Calculated properties

cubic perovskite barium ruthenium trioxide, at a pressure of 4 GPa by DFT (PBE) (remark: doubtful; without LO-TO splitting) -> highest optical phonon frequency at Γ 482 cm⁻¹ [measured: BaRuO3 (9-layer polytype, R-3m) at ambient pressure: highest zone-centre phonon = 625 cm⁻¹ (single crystal, 300 K, Raman scattering)]
BaSrHfPbO₆ (P4₂/mmc) by DFT (PBEsol) (remark: without LO-TO splitting) -> highest optical phonon frequency at Γ 779 cm⁻¹